Computed values

La2NTe (001) surface [No. 129], 9.3 Å film / WC / surface energy γ: 0.44 J m-2
Pd8AgGa2 [C2/m], (110) surface, 11.4 Å film / r2SCAN-L / density of states within about 0.2 eV of the Fermi energy: 0.480 states/eV per atom
magnesium telluride (MgTe) [No. 216], Si replacing Te, 1 in 16 / RS-DDH (remark: doubtful: the run may have ended in a false, metastable or unconverged electronic or spin state) / theoretical largest Eg near the Fermi energy: 1.431 eV [measured: undoped MgTe (F-43m): band gap 3.6 eV]
La2SnSe5 [No. 55] / DFT (PBEsol) / lowest zone-centre optic mode frequency (negative when imaginary): 50.36 cm-1
Ac2S2Te (11-20) surface [No. 164], 9.7 Å film / DFT (PBEsol) / surface energy γ: 0.69 J m-2
Mg3TiZn8 [No. 156], In replacing Mg (next to 4 Mg and 12 Zn), 1 in 9 / DFT (r2SCAN) / density of states within about 0.4 eV of the Fermi energy: 0.470 states/eV per atom
CsCaSbCl6 [No. 149] / MS-B86bl / theoretical largest Eg near the Fermi energy: 3.795 eV / theoretical ε(lowest unoccupied) − ε(highest occupied): 3.795 eV
CdZnO2 (010) surface [No. 33], 10.3 Å film / HSEsol / theoretical minimum direct band gap: 2.017 eV
MnGa2O4 [C2/m], (010) surface, 7.5 Å film / DFT (PBEsol) (remark: not the ground state) / conduction band minimum below the vacuum level: 4.08 eV
CaInF6 [Fm-3m] / DFT (PBEsol) / bulk modulus K: 52 GPa
In5Ga3P6Sb2 [No. 42], neutral missing In atom (next to 4 P), 32-atom cell, from the pure elements / DFT (PBEsol) (remark: doubtful) / energy of formation: 3.57 eV
TiTaMo2 (110) surface [No. 63], 10.3 Å film / DFT (PBEsol) / surface energy γ: 3.06 J m-2
AgCoCl3, neutral missing Co atom in a sheet, 20-atom cell / hybrid DFT (HSE06) (remark: not the ground state) / theoretical largest Eg near the Fermi energy: 2.004 eV / total spin moment ms of the cell: 11 Bohr magnetons / largest atomic spin magnetic moment: 2.659 Bohr magnetons
LaLuTa2O8 [P2], W substituting for Ta (site 2 of 2), 1 in 4 / LAK / total spin moment ms of the cell: 1 Bohr magnetons / largest atomic spin magnetic moment: 0.807 Bohr magnetons
LaY3Ni14 [No. 160] / r2SCAN+rVV10 (remark: doubtful: it includes the strain energy of another functional's geometry) / enthalpy of mixing ΔH_mix from the R-3m end members Y2Ni7 and La2Ni7: 8.364 meV/atom
CuBS2 [I-42d], Ta substituting for Cu, 1 in 8 / hybrid DFT (HSE06) (remark: doubtful: it includes the strain energy of another functional's geometry) / energy of substitution: 3.95 eV
Sr2AuIn7 [No. 99], neutral interstitial N atom, 30-atom cell, from the pure elements / PET-MAD-S 1.6 (machine-learned potential) / energy of formation: 0.49 eV
KLa2TaO6 [No. 146], neutral missing O atom (3-fold site), 30-atom cell, from the pure elements / hybrid DFT (HSE06) (remark: doubtful: it includes the strain energy of another functional's geometry) / energy of formation: 6.41 eV
ScNbB3 (001) surface [No. 63], 6.2 Å film / hybrid DFT (HSE06) (remark: doubtful: it includes the strain energy of another functional's geometry) / surface energy γ: 3.50 J m-2
TaIr [P4/mmm], (110) surface, 8.1 Å film / PET-OMat-S (machine-learned potential) / surface energy γ: 2.76 J m-2
Ca6VO8 [No. 139] / optB88-vdW+SOC / largest atomic spin magnetic moment: 0.932 Bohr magnetons / maximum on-site orbital magnetic moment (absolute value): 0.084 Bohr magnetons
UCu2As2 [P-3m1] / DFT (PBEsol) / density of states within about 0.4 eV of the Fermi energy: 1.022 states/eV per atom / spin polarization near EF: 91.24 % / largest atomic spin magnetic moment: 1.831 Bohr magnetons
KCuTe [P63/mmc], (11-20) surface, 4.4 Å film / hybrid DFT (HSE06) / conduction band minimum below the vacuum level: 1.82 eV
VW5Mo6 (001) surface [No. 71], 6.6 Å film / r2SCAN+SOC (remark: doubtful: it includes the strain energy of another functional's geometry) / surface energy γ: 3.35 J m-2